{"formula": "ordered Mg0.5Cd0.25Zn0.25O", "sg": "I4/mmm", "xc": "MACE-MPA-0 (machine-learned potential)", "volume per atom [Å^3/atom]": 10.9}
{"formula": "ordered KTa0.5Nb0.5Se3", "sg": "Fm-3m", "case": "at 4 GPa", "xc": "DFT-PBEsol", "volume per atom [Å^3/atom]": 24.5}
{"formula": "GaMg14Li", "sg": "Amm2", "xc": "PET-OMat-S (machine-learned potential)", "volume per atom [Å^3/atom]": 21.9}
{"formula": "β-cuprous bromide", "experiment": "volume 23.77 Å³/atom (diffraction)", "xc": "DFT-r2SCAN", "volume per atom [Å^3/atom]": 22.6}
{"formula": "RuTa", "sg": "P4/mmm", "experiment": "volume 15.79 Å³/atom (diffraction)", "xc": "DFT-PBEsol", "volume per atom [Å^3/atom]": 15.5}
{"formula": "Cs3TaO8", "sg": "I-42m", "xc": "SevenNet-l3i5+D3(BJ) (machine-learned potential)", "volume per atom [Å^3/atom]": 19.3}
{"formula": "AlZnScO4", "sg": "R3m", "xc": "DFT-PBEsol", "volume per atom [Å^3/atom]": 11.3}
{"formula": "ordered Hf0.25Zr0.25Ti0.5O2", "sg": "C222", "case": "[010] axis strained uniaxially by -2%", "xc": "DFT-PBEsol", "volume per atom [Å^3/atom]": 12.6}